rev-vdW-DF2 gives CdSn2GeO4 [Cm] a ΔEf of -1.25 eV/atom.
Measurements on Mo0.25W0.75S2 (alloy, P63/mmc) find a band gap of 2.27 eV (1 layer, 300 K, scanning tunnelling spectroscopy). DFT-HSE06 predicts that W3MoS8 [P-6m2] has a calculated electronic band gap of 1.30 eV.
DFT-PBEsol predicts that In3AlO6 [R3] (-2.4% biaxial strain in the (0001) plane) has a cell parameter a of 5.205 Å, a lattice constant c of 14.39 Å, a density of 6.900 g cm⁻³, a mean nearest-neighbour distance of 1.974 Å, a minimum distance from O to its nearest neighbors of 1.895 Å and a longest O–X distance (X = first-shell neighbor) of 2.264 Å.
Experimentally, Ti2N (P42/mnm) has a density of 4.913 g/cm³ (X-ray density). DFT-PBEsol gives Ti2N [P-3m1] a density of 5.024 g cm⁻³, a mean nearest-neighbour distance of 2.072 Å, a cell parameter a of 2.971 Å, a lattice constant c of 4.746 Å and an average distance from the N site to its 6 nearest neighbors of 2.072 Å.
TPSS gives ZrTi3O8 [C222] (biaxially strained by +3% in the (010) plane) a calculated Eg^dir of 2.231 eV.
When unstrained CoSe (P63/mmc) is measured, the volume is 15.12 Å³/atom (diffraction). CHGNet 0.3.0 (machine-learned potential) predicts that CoSe [P63/mmc] (+1% uniaxial strain along [0001]) (remark: doubtful: it relaxed to a cell whose proportions differ from the given one's by over 8%) has a cell volume per atom of 14.3 Å³/atom.
GFN1-xTB (tight binding) predicts that NbW6 [Fmmm] (under uniaxial strain of +1% in the [001] direction) has an energy relative to the unstrained structure of 2.076 meV per atom and a uniaxial stress (tension positive) of 3.635 GPa.
As measured, GaAs (cubic, F-43m) has a band gap of 1.42 eV (direct). HSE06@PBE predicts that 2H-GaAs has a calculated Eg^dir of 1.262 eV.
DFT-PBEsol predicts that La4Zr3O12 [R-3] has a directionally averaged hole effective mass (harmonic mean) of 1.095 m0.
DFT-PBE predicts that In2GaP3 [P3m1] (under uniaxial strain of -0.75% in the [0001] direction) has a calculated electronic band gap of 0.62 eV.
DFT-PBEsol gives Sr2AlTaO6 [P4/mmm] a ΔEf of -3.15 eV/atom.
SevenNet-0 (machine-learned potential) gives MnSiO3 [R-3] a lowest zone-centre optic mode frequency (negative when imaginary) of 140.4 cm⁻¹.